DFT results

| compound | space group | case | theory | remark | computed bandgap [eV] | expt. |
|---|---|---|---|---|---|---|
| CaMg₂As₂ | P3̄m1, No. 164 | - | PBEsol+D3(BJ) | - | 1.09 | - |
| ordered Ga₀.₅Al₀.₅Sb | P4̄m2, No. 115 | biaxially strained by +1.5% in the (001) plane | PBE0 | doubtful | 1.47 | - |
| CuAu-ordered GaP₀.₅As₀.₅ | - | biaxially strained by -1% in the (001) plane | r2SCAN | - | 1.52 | unstrained GaP0.5As0.5 (alloy, F-43m): band gap 2.0 eV (300 K) |
| NbV₃ | Fm3̄m, No. 225 | - | BLYP | - | 0.00 | - |
| ZnSiN₂ (zinc silicon nitride) | R3m, No. 160 | biaxially strained by -3% in the (0001) plane | HSE06@PBE | - | 2.24 | - |
| CsSbF6 | R-3 | on the lattice of CsBrF6 | revPBE | - | 5.43 | - |
| rhombohedral lanthanum aluminate | R3̄c, No. 167 | - | HSE06@PBE | - | 5.72 | band gap 5.6 eV (single crystal, optical measurement) |
| MgTe (magnesium telluride) | F4̄3m, No. 216 | - | r2SCAN+D3(BJ) | - | 3.16 | band gap 3.5 eV (quoted in the Experimental column of Table 1) |
| GaAs (gallium arsenide) | - | -4.5% biaxial (111) strain at constant perpendicular cell length | WC | - | 0.79 | unstrained GaAs (F-43m): band gap 1.42 eV (300 K, bulk) |
| HfSnO₄ | I4₁md, No. 109 | - | PW91 | - | 2.13 | - |
| wurtzite zinc sulfide | - | - | GW (G0W0 from PBEsol) | - | 3.42 | band gap 3.91 eV (2H, 2 K, gap at Gamma) |
| rock-salt NaCl | Fm-3m | - | GW (G0W0 from PBE) | - | 8.12 | band gap 8.75 eV |
| PbCl₂ (lead chloride) | Fm3̄m, No. 225 | - | GW (G0W0 from LDA) | - | 4.83 | PbCl2 (orthorhombic, Pnma): band gap 4.88 eV (298 K) |
| ordered Sc₀.₅Al₀.₅N | P3m1, No. 156 | - | PBE | - | 3.15 | - |
| 6H-silicon carbide | - | - | PBE | - | 2.06 | band gap 3.0 eV (6H, indirect) |
| BeZnS2 | P-4m2 | - | HSE06 | - | 4.13 | - |